DFT results

formula	symmetry	system	method	calculated smallest direct gap [eV]	expt.
(0 1 0)-oriented SiCO4 surface	Cc	d_slab = 7.8 Å	PBE0@PBE	8.538	-
beta-RuP4	P-1	-	DFT (PBE)	1.329	band gap = 0.64 eV (h, triclinic, powder, 400 to 550 K, thermal gap, twice the resistivity activation energy, resistivity vs temperature)
(11-20)-oriented wurtzite CdTe surface	-	d_slab = 6.9 Å	PBE0@PBE	3.177	CdTe (P63mc): band gap = 1.47 eV (film, UV-Vis absorption)
platinum sulfide PtS2	P-3m1	2D slab, 5 ML	LDA (VWN)	0.842	-
hafnium zirconium oxide HfZr4O10	I4/m	-	PBE0@PBE	6.422	-
HfNF	Pmn21	-	DFT (PBE)	2.751	-
cadmium mercury telluride CdHgTe2	Pmn21	(1 0 0) surface plane, d_slab = 9.2 Å	PBEsol+D3	1.531	-
lithium gallium sulfide LiGaS2	Pna21	(0 1 0) surface plane, d_slab = 3.9 Å	PBE0@PBE	5.072	bulk LiGaS2 (Pna21): band gap = 4.15 eV
Pb2SSe	P4/nmm	(100) surface, 4.2 Å film	HSE06@PBE	2.384	bulk PbS0.5Se0.5 (alloy, Fm-3m): band gap = 0.33 eV (300 K)
lanthanum cadmium tin oxide La2CdSnO6	P21/c	(0 0 1) surface plane, d_slab = 9.0 Å	DFT (PBEsol)	1.914	-
cadmium mercury zinc telluride CdHgZnTe3	P3m1	(11-20) surface plane, d_slab = 9.0 Å	HSEsol	1.877	-
delafossite LaCuO2	R-3m	(11-20) surface, 5.8 Å film	DFT (r2SCAN)	1.980	-
alpha-cristobalite GeO2	-	-	SCAN	3.518	GeO2 (rutile, P42/mnm): band gap = 4.68 eV
InAlP2	-	(11-20) film, about 8 Å thick ({110} on the underlying cubic axes), with As for the outermost P	HSE03	2.235	-
chalcopyrite MgGeP2	-	-	HSE06@PBE	2.101	MgGeP2 (sphalerite, F-43m): band gap = 2.0 eV
rock-salt CdS	Fm-3m	(001) surface, 10.8 Å film	vdW-DF2	0.856	bulk CdS (wurtzite, P63mc): band gap = 2.41 eV (direct)